Simulation summary

We ran DFT-PBEsol on HfO2 (space group Pca21) and found that its cell volume per atom is 10.9 Å³/atom. In the lab, HfO2 (P21/c) shows a volume of 11.53 Å³/atom (diffraction).
When ScPb2TaO6 (space group #38) (+1% uniaxial strain along [001]) is calculated with DFT-PBEsol, the cell volume per atom is 13.7 Å³/atom.
We ran WC on ScIn3O6 (space group R3) and found that its cell volume per atom is 12.7 Å³/atom.
We ran PET-MAD-S 1.6 (machine-learned potential) on ZnGa2Se4 (space group #40) (+1% biaxial strain in the (001) plane) and found that its cell volume per atom is 24.6 Å³/atom.
We ran DFT-PBEsol on Ga5InN6 (space group #146) and found that its cell volume per atom is 12.0 Å³/atom.
When SbFeO3 (space group #161) (-0.5% biaxial strain in the (0001) plane) is calculated with PET-OMat-S (machine-learned potential), the cell volume per atom is 13.6 Å³/atom.
We ran DFT-PBE on Y2InGaO6 (space group P-6m2) (at 6 GPa) and found that its cell volume per atom is 13.2 Å³/atom.
We ran PBE+U on La3NdCr4O12 (space group #6) and found that its cell volume per atom is 12.2 Å³/atom.
When K2TiWO6 (space group Amm2) is calculated with DFT-PBEsol, the cell volume per atom is 12.3 Å³/atom.
When CuGa4 (space group Im-3m) is calculated with DFT-PBEsol, the cell volume per atom is 17.7 Å³/atom.
We ran rev-vdW-DF2 on Ge2BiSbTe5 (space group #160) and found that its cell volume per atom is 31.2 Å³/atom.
When TiN is calculated with LAK, the cell volume per atom is 9.8 Å³/atom. Experimentally, it has a volume of 9.51 Å³/atom (diffraction).
When rocksalt YS (space group #225) is calculated with DFT-PBE, the cell volume per atom is 21.1 Å³/atom. Measurements on YS (Fm-3m) find a volume of 20.65 Å³/atom (diffraction).
We ran DFT-r2SCAN on cubic HfH2 and found that its cell volume per atom is 8.6 Å³/atom. Experimentally, HfH2 (I4/mmm) has a volume of 8.79 Å³/atom (diffraction).
When PbAlGeH (space group #156) (+3% uniaxial strain along [0001]) is calculated with DFT-PBEsol, the cell volume per atom is 18.6 Å³/atom.
When MgZnAl4O8 (space group #8) (-0.75% biaxial strain in the (001) plane) is calculated with rigid-ion Morse (force field), the cell volume per atom is 9.5 Å³/atom.
We ran DFT-PBEsol on RuRhTi2 (space group #123) and found that its cell volume per atom is 14.3 Å³/atom.
We ran PET-OMat-S (machine-learned potential) on Fe3Mn5Pt8 (space group Amm2) (remark: not the ground state) and found that its cell volume per atom is 14.6 Å³/atom.
When ScCdInO4 (space group R3m) is calculated with PET-OMAD-S (machine-learned potential), the cell volume per atom is 13.7 Å³/atom.
When TaC (space group F-43m) is calculated with PET-OMAD-S (machine-learned potential), the cell volume per atom is 13.8 Å³/atom. In experiments on TaC (Fm-3m), the volume is 11.04 Å³/atom (diffraction).
We ran DFT-PBEsol on MnZnSe2 (space group #156) and found that its cell volume per atom is 23.5 Å³/atom.
When CoMgCr4O8 (space group F-43m) is calculated with DFT-PBEsol (remark: not the ground state), the cell volume per atom is 10.3 Å³/atom.
We ran SevenNet-l3i5 (machine-learned potential) on ordered Cd0.5Mg0.5S (space group #156) and found that its cell volume per atom is 24.7 Å³/atom.
We ran DFT-r2SCAN on MnFe3 (space group P4/mmm) (remark: doubtful: the cell isn't fully relaxed) and found that its cell volume per atom is 11.5 Å³/atom.